Calculated properties

cotunnite-type strontium hydride in Pnma by r2SCAN+D4 => cell length a 6.305 Å, length of lattice vector b 3.822 Å, lattice parameter c 7.258 Å [measured: a = 6.361, b = 3.857, c = 7.303 Å (293 K, diffraction, on the paper's own axes)]